DFT results

At the r2SCAN level, K2PdRhF6 (space group I4/m) shows a cell volume per atom of 15.1 Å³/atom. At the vdW-DF3-opt2 level, Au₃AgO₄ (space group C2/m) shows an interlayer slip barrier per unit area of 1.55 meV Å⁻² and an interlayer sliding barrier (at the harder gap if there are two) of 1.55 meV Å⁻². At the r2SCAN level, Ti6Si2B (space group P-62m) shows a formation enthalpy of -0.69 eV per atom. At the RPBE level, osmium dioxide (space group I4/m) (compare: structure) shows a V_RPBE of 11.98 Å³/atom and a RPBE enthalpy of formation ΔHf at 0 K of -0.651 eV per atom. In the lab, OsO2 (P42/mnm) shows a volume of 10.75 Å³/atom (diffraction) and a formation enthalpy of -1.018 eV/atom (298 K, Kubaschewski thermochemical tables). According to r²SCAN+rVV10, Gd4N3Br3 (space group C2/m) has a total magnetic moment per atom of 2.80 Bohr magnetons per atom. According to r²SCAN+U, RuTiMn₂O₆ (space group Ibca) has a formation enthalpy of -2.16 eV per atom. According to PBE, GdMg2Pd (space group Cmcm) has a largest site-resolved magnetic moment of 6.99 μB, a μ_0M_s of 0.00 T, an abs(P(EF)) of 0.0 % and a ferromagnetic stabilization energy relative to the lowest competing magnetic order of -6 meV per magnetic atom. At the PBE level, IrSn₂CsS₆ (space group P3̄1m) shows a mass density of 4.04 g/cm3 and an E_coh of 3.97 eV per atom. According to r2SCAN, Hg₁₃Cs₃ (space group Fm3̄m) has a cell volume per atom of 39.8 Å³/atom. According to HSE06 with spin-orbit coupling, BiSiS₃ (space group P2₁/c) has an offset of the lowest direct bandgap above the fundamental bandgap (HSE06 hybrid functional with spin–orbit interaction) of 0.09 eV and a HSE06 band gap reduction due to spin-orbit coupling of 0.36 eV. At the an optimally tuned hybrid (PBE-based) level, rubidium tetrafluoroborate (space group I4₁/amd) shows a tuned percentage of short-range HF exchange of 49.0 % and a spread of the Wannier function used for tuning of 1.28 Å². According to r²SCAN+D4, phosphorus trichloride (space group P1̄) has a total magnetic moment per atom of 0.00 Bohr magnetons per atom. According to r²SCAN+rVV10, TlAuS (space group Cmcm) has a total magnetic moment per atom of 0.00 Bohr magnetons per atom. According to HSE06, Mg₃La₂Sb₄ (space group P3̄m1) has a calculated VBM–CBM gap of 0.65 eV. According to r2SCAN, CsCo₂P₂O₈ (space group I4̄) has a calculated minimum vertical gap between the valence and conduction bands of 0.07 eV. At the HSE06 level, CsGaS2 (space group C2) shows a calculated minimum vertical gap between the valence and conduction bands of 3.55 eV. At the r2SCAN level, caesium telluride (space group Fm3̄m) shows a mass density of 3.63 g/cm3, a decomposition energy ΔEd (compound minus competing phases) of -167 meV per atom and an E_coh of 2.45 eV per atom. Measurements on Cs2Te (Pnma) find a density of 4.3 g/cm³ (pycnometric). At the HSE06 level, layered LCO shows a calculated minimum vertical gap between the valence and conduction bands of 4.32 eV. At the r2SCAN level, TcCuAc₂O₆ (space group P1̄) shows a formation enthalpy of -2.56 eV per atom. According to r2SCAN, Al₅Au₂AgLa₂ (space group Ibam) has a calculated VBM–CBM gap of 0.00 eV. According to r²SCAN+rVV10, Ag3TeBr (space group R3) has a cell volume per atom of 24.7 Å³/atom. According to r2SCAN, magnesium bromate (space group P2₁) has a mass density of 3.56 g/cm3, a decomposition energy ΔEd (compound minus competing phases) of 132 meV per atom and an E_coh of 2.92 eV per atom. At the r²SCAN+rVV10 level, Ba₂K₂OTe₂ (space group I4/mmm) shows a mass density of 4.16 g/cm3, a decomposition energy ΔEd (compound minus competing phases) of 54 meV per atom and an E_coh of 3.92 eV per atom. According to r2SCAN, SnMgNa₂ (space group F4̄3m) has a total magnetic moment per atom of 0.00 Bohr magnetons per atom.